At the HSE06 level, CdFe2O4 in Imma (at the lattice parameters of MgFe2O4) shows a total magnetic moment per atom of 0.00 μB per atom.
At the PBEsol level, Co2Ni3Pt3Al4 in Pm shows a total magnetic moment per atom of 0.16 μB per atom.
At the vdW-DF-C09 level, Hf4TiSe8Te2 in P3m1 (remark: doubtful: it includes the strain energy of another functional's geometry) shows a heat of formation of -1.23 eV per atom.
According to PBEsol+DMFT, LaCo in P6_3/mmc (-1% equibiaxial strain in (0001)) has a maximum dynamically screened moment of a d shell in the paramagnetic state of 0.429 Bohr magnetons, a largest instantaneous d-shell moment m_inst of 1.466 Bohr magnetons and a quasiparticle mass renormalization of 1.769.
At the PBEsol level, Ce4IrSeS2 in P2/m shows a mean distance d_avg of the 6 nearest atoms from the Ce site of 2.851 Å.
At the HSE06 level, MnRu2PdCo2 in P4mm (remark: not the ground state) shows a calculated band gap E_g of 0.00 eV.
At the r2SCAN level, GdCu2Al3 in P6/mmm shows a density of electronic states g(E) within roughly 0.2 eV on either side of the Fermi level of 0.245 states/eV per atom, a spin polarization near E_F of 1.19 % and a largest single-site spin moment (m_max) of 6.840 Bohr magnetons.
According to SevenNet-l3i5 (machine-learned potential), AgPtCuAl5 in P4mm (uniaxially strained by +1.5% along [001]) has a strain energy per atom of 0.704 meV atom⁻¹ and an applied uniaxial stress (σ > 0 for tension) of 0.979 GPa.
At the r2SCAN+rVV10 level, HfSeTe in P3m1 shows a mass density of 7.598 g/cc, an average nearest-neighbor distance of 2.740 Å, a length of lattice vector a of 3.863 Å, a lattice parameter c of 6.511 Å and a mean distance d_avg of the 6 nearest atoms from the Hf site of 2.776 Å.
At the r2SCAN level, Ti2Ru6C in Fm-3m shows a heat of formation of -0.32 eV per atom.
According to PBEsol, CrRhPtPd in P4mm (-1.5% equibiaxial strain in (100)) has a density of electronic states g(E) within roughly 0.4 eV on either side of the Fermi level of 0.971 states/eV per atom, a largest single-site spin moment (m_max) of 1.285 Bohr magnetons, a strain energy per atom of 9.763 meV atom⁻¹ and an average in-plane stress (tensile positive) of -8.111 GPa.
According to SevenNet-0 (machine-learned potential), NiPt2Cu4 in R3m has a B_0 of 165 GPa.
According to r2SCAN, ScPd3B in Pm-3m has a density of electronic states g(E) within roughly 0.2 eV on either side of the Fermi level of 0.675 states/eV per atom, a Voigt–Reuss–Hill shear modulus of 22.42 GPa, a Young's modulus (Voigt–Reuss–Hill average) of 64.38 GPa, an elastic stiffness constant C11 of 269.3 GPa, an elastic stiffness constant C12 of 115.6 GPa and an elastic stiffness constant C44 of 6.48 GPa.
At the PBEsol level, TiRu6Ge6 in P6/mmm shows a volume per atom of 15.0 Å³/atom.
Experimentally, Mg0.25Zn0.75S (alloy, P63mc) has a band gap of 3.95 eV (film, 300 K, optical transmission). According to GW (G0W0 from HSE06), ordered Mg0.25Zn0.75S in P-43m has a calculated minimum vertical band gap of 4.113 eV.
At the HSE06 level, In4Al3P4Sb3 in R3m shows a calculated minimum vertical band gap of 0.282 eV.